First-principles data

1. TaW2Ga (space group P4/mmm, no. 123), fixed TaV2Ga cell: PBEsol electrical resistivity at 300 K 22.8 μΩ·cm
2. Co2NiIn2 (space group R3m, no. 160), fixed Co2NiAl2 cell: r2SCAN ⟨dNN⟩ 2.408 Å, ⟨dNN⟩ (In site, 14-fold coordination) 2.639 Å
3. Ca2RhNiZn (space group Imm2, no. 44), at a pressure of 9 GPa: PET-OMat-S (machine-learned potential) cell volume per atom 17.9 Å³/atom
4. Ta4Ni3 (space group P6/mmm, no. 191): r2SCAN lattice constant a 4.863 Å, cell length c 4.974 Å, density 14.67 g cm⁻³, ⟨dNN⟩ 2.546 Å
5. SnHg4S2Te3 (space group Cm, no. 8): r²SCAN-L formation energy -0.10 eV per atom
6. LiFeBr4 (space group I-4, no. 82), fixed LiFeCl4 cell: HISS (remark: doubtful: it relaxed to a cell whose proportions differ from the given one's by over 8%; without LO-TO splitting) highest optical phonon frequency at Γ 333 cm-1
7. anti-ReO3 Cu3N, biaxial ε∥ = +0.8%, (110) plane: HISS calculated electronic band gap 1.23 eV; vs experiment: unstrained Cu3N (anti-ReO3, Pm-3m): optical gap 1.92 eV (UV-vis absorption)
8. Ru (space group Fmm2, no. 42): LAK cell volume per atom 14.2 Å³/atom; vs experiment: Ru (P63/mmc): volume 13.57 Å³/atom (diffraction)
9. Na2ZnSnSeS3 (space group Cm, no. 8): LDA (remark: doubtful: it includes the strain energy of another functional's geometry) formation energy -0.80 eV per atom
10. BaSrMg4Cu4 (space group Cmmm, no. 65): r2SCAN formation energy -0.02 eV per atom
11. Sn4CdSeTe4 (space group R3m, no. 160): HSE06 formation energy -0.32 eV per atom
12. Hf4S5Te3 (space group Pm), +1.6% uniaxial strain along [100]: MVS calculated minimum direct band gap 0.470 eV
13. Ag2CdGeS4 (space group I-42m, no. 121), uniaxial [100] strain of -2%: PET-OMat-S (machine-learned potential) elastic strain energy 0.826 meV per atom, σ (uniaxial, tension positive) -0.555 GPa
14. Hf2ZrRuN4 (space group P4mm, no. 99): PBEsol average DOS within approximately ±0.2 eV of the Fermi level 0.388 states/eV per atom
15. Ba4AsSe2Cl (space group P2/m): PBEsol bulk modulus B0 36 GPa
16. hawleyite (CdS), sheared by +6.75% between the [001] and [110] axes: r2SCAN elastic strain energy 9.326 meV per atom, shear stress σs 1.750 GPa
17. PbSTe (space group P6_3mc, no. 186): r²SCAN+rVV10 cell volume per atom 27.4 Å³/atom
18. HfThCl8 (space group I-4m2), +1.5% biaxial strain in the (110) plane, other dimensions held: PBEsol elastic strain energy 2.883 meV per atom, average in-plane stress (tensile positive) 1.214 GPa
19. Ta3AgAu (space group I4mm, no. 107): HSE06 cell volume per atom 17.6 Å³/atom
20. Si3C (space group P6_3mc, no. 186): PBEsol cell volume per atom 14.5 Å³/atom
21. CdZn4STe4 (space group I-4, no. 82): Stillinger-Weber (force field) frequency of the lowest Γ-point optical mode (negative values denote imaginary frequencies) 83.84 cm-1
22. gamma-FeSi2: GW (G0W0@PBE) calculated electronic band gap 0.00 eV; vs experiment: FeSi2 (β, Cmce): band gap 0.87 eV (pseudo-direct, approximate)
23. PtAu (space group R-3m, no. 166): HISS average DOS within approximately ±0.2 eV of the Fermi level 0.340 states/eV per atom, mean Fermi velocity ⟨vF⟩ 10.35 10⁵ m/s
24. Al3PAs2 (space group P3m1, no. 156), at a pressure of 3 GPa: r2SCAN cell volume per atom 21.3 Å³/atom